DFT results

At the mBEEF level, ordered FeNi₅As₀.₅P₀.₅ [I4/mmm, no. 139] shows a net magnetic moment μ of 0.73 μ_B/atom.
According to AM05, the (112̄0) face of GaCuMn [P6̄m2, no. 187] (8.1 Å film) has a net magnetic moment μ of 1.05 μ_B/atom.
At the PBEsol level, the (100) face of UOSe [P4/nmm, no. 129] (7.6 Å film) shows a net magnetic moment μ of 0.67 μ_B/atom.
According to PBEsol+SOC, the (110) face of IrRuMnNb [F4̄3m, no. 216] (4.4 Å film) has a net magnetic moment μ of 0.93 μ_B/atom.
According to HSE12s, the (110) face of Al₃PdCo₂ [P4/mmm, no. 123] (4.0 Å film) has a net magnetic moment μ of 0.60 μ_B/atom.
At the HSE06+D3(BJ) level, a free-standing 2D crystal of VMo₂Se₅Te [Cm, no. 8] (2 layers) shows a net magnetic moment μ of 0.11 μ_B/atom.
According to r2SCAN, the (110) face of Ni₃Fe₂Mn [C2/m, no. 12] (9.3 Å film) has a net magnetic moment μ of 2.04 μ_B/atom.
According to r2SCAN+rVV10, the (112̄0) face of Cu₂Ni₃Co [P3m1, no. 156] (7.4 Å film) has a net magnetic moment μ of 0.67 μ_B/atom.
According to r2SCAN+rVV10, the (010) face of FeNbGe [Pnma, no. 62] (7.6 Å film) has a net magnetic moment μ of 0.73 μ_B/atom.
According to r2SCAN, the (110) surface of Co7Pt3 [C2/m] (14.0 Å film) has a net magnetic moment μ of 1.52 μ_B/atom.
According to HSE06, the (100) face of FeYGe [I4/mmm, no. 139] (4.0 Å film) has a net magnetic moment μ of 0.81 μ_B/atom.
At the r2SCAN+rVV10 level, Ni₅Ge [C2/m, no. 12] shows a net magnetic moment μ of 0.31 μ_B/atom.
According to r2SCAN, the (11-20) surface of Cr4GeC2As [P-6m2] (4.4 Å film) has a net magnetic moment μ of 0.69 μ_B/atom.
According to PBEsol, the (001) face of CoRh₄ [C2/m, no. 12] (5.6 Å film) has a net magnetic moment μ of 0.46 μ_B/atom.
According to GAM, a (112̄0) surface slab of NiPd (about 8 Å thick, with Pt for the outermost Pd) has a net magnetic moment μ of 0.58 μ_B/atom.
According to r2SCAN, the (112̄0) face of Ir₃Mn [P6̄m2, no. 187] (5.4 Å film) has a net magnetic moment μ of 0.86 μ_B/atom.
According to r2SCAN, the (101) surface of DyCuOSe [P4/nmm] (3.5 Å film) (remark: not the ground state; doubtful: the cell isn't fully relaxed) has a net magnetic moment μ of 1.22 μ_B/atom.
According to r2SCAN, the (311) face of L12 Co₃V (5.2 Å film) (remark: doubtful) has a net magnetic moment μ of 0.65 μ_B/atom.
At the r2SCAN level, a (111) surface slab of Ni₆Pd₂N (about 8 Å thick (on the ordered crystal's own axes), with Cu for the outermost Ni) shows a net magnetic moment μ of 0.23 μ_B/atom.
According to WC, FeMnCo2Ni8 [P-31m] has a net magnetic moment μ of 1.15 μ_B/atom.
According to HSE06, the (001) face of Ni₂Fe [Cmcm, no. 63] (5.2 Å film) (remark: doubtful: the cells may be in different spin or electronic states, so their differences needn't come from the stated change) has a net magnetic moment μ of 1.62 μ_B/atom.
At the OFR2 level, Co₅Cr [P1, no. 1] (remark: doubtful) shows a net magnetic moment μ of 0.80 μ_B/atom.
According to r2SCAN, a (101) surface slab of PdNb (about 9 Å thick ({111} on the underlying cubic axes), with Mn for the outermost Nb) has a net magnetic moment μ of 1.08 μ_B/atom.
According to r2SCAN, ZnMn₂C [R3m, no. 160] has a net magnetic moment μ of 1.21 μ_B/atom.
According to PBEsol, Co₇Ti₆ [R3̄m, no. 166] has a net magnetic moment μ of 0.12 μ_B/atom.
According to LDA, a (100) surface slab of Ni₈Nb (about 11 Å thick ({110} on the underlying cubic axes), with Co for the outermost Ni) has a net magnetic moment μ of 0.47 μ_B/atom.
According to PBEsol, Ag₃Ti₂ [I4/mmm, no. 139] has a net magnetic moment μ of 0.26 μ_B/atom.
At the HSE06 level, the (110) face of Ga₂CoIr [P4/mmm, no. 123] (6.3 Å film) shows a net magnetic moment μ of 0.46 μ_B/atom.
According to r2SCAN, the (112̄0) face of VTa₂O₆ [P3̄1m, no. 162] (10.3 Å film) has a net magnetic moment μ of 0.33 μ_B/atom.
When Co0.25Ni0.75 (alloy, fcc, Fm-3m) is measured, the saturation moment per atom is 0.876 μB (298 K). At the PBEsol+SOC level, Ni₃Co [C2/m, no. 12] shows a net magnetic moment μ of 0.87 μ_B/atom.
According to r2SCAN+rVV10, the (110) face of ZnNiTi₄ [P4/mmm, no. 123] (8.4 Å film) (remark: doubtful: the cells may be in different spin or electronic states, so their differences needn't come from the stated change) has a net magnetic moment μ of 0.36 μ_B/atom.
In experiments on CoFe2Ge (F-43m), the saturation moment per atom is 1.35 μB (polycrystal, 5 K, SQUID magnetometry at 5 T). At the HSE06 level, CoFe₂Ge [F4̄3m, no. 216] shows a net magnetic moment μ of 1.67 μ_B/atom.